Q: What does DFT-LDA give for ZrBeSi [P63/mmc] (-1.5% biaxial strain in the (10-10) plane)?
A: The computed E_gap is 0.00 eV.

Task: estimate the GGA-PBEsol result for TiO2(B) [C2/m].
Answer: length of lattice vector a 12.16 Å, lattice parameter b 3.730 Å, cell parameter along the c axis 6.533 Å, density ρ 3.743 g/cm^3, average nearest-neighbor distance ⟨dNN⟩ 1.849 Å and β (conventional cell) 107.0 degrees
In experiments on it, a = 12.197, b = 3.754, c = 6.535 Å (on the paper's own axes) and the density is 3.73 g/cm³ (TiO2(B), monoclinic).

Task: estimate the DFT-LDA result for rocksalt GeC [Fm3̄m, cubic].
Answer: average volume per atom 10.0 Å^3/atom

Task: estimate the PET-OMat-S (machine-learned potential) result for Co1 Mn1 Pd1 Pt1 [Pmm2, orthorhombic] (-1.5% uniaxial strain along [100], other dimensions held).
Answer: strain energy 2.743 meV per atom and uniaxial stress σ (positive in tension) -4.166 GPa

Task: estimate the PBE+D3(BJ) result for LiHgB2C2 [P-3m1] (at 6 GPa).
Answer: relative volume change -5.998 %

Q: What does MACE-MPA-0 (machine-learned potential) give for La3InC [Pm-3m]?
A: The longitudinal sound velocity vl (polycrystalline) is 3.712 km s⁻¹, the S-wave velocity of the polycrystalline material is 2.110 km s⁻¹ and the Debye temperature ΘD from the average sound velocity is 230.7 K.

Q: What does PBE0@PBE give for cubic perovskite MgSnO₃?
A: The computed minimum direct band gap is 4.415 eV.

Q: What does PBE+D3(BJ) give for Ga1 In1 Se1 Te1 [R3m, rhombohedral] (remark: doubtful: the gap is so narrow that the bands may be inverted)?
A: The electron band mass is 0.06 m0.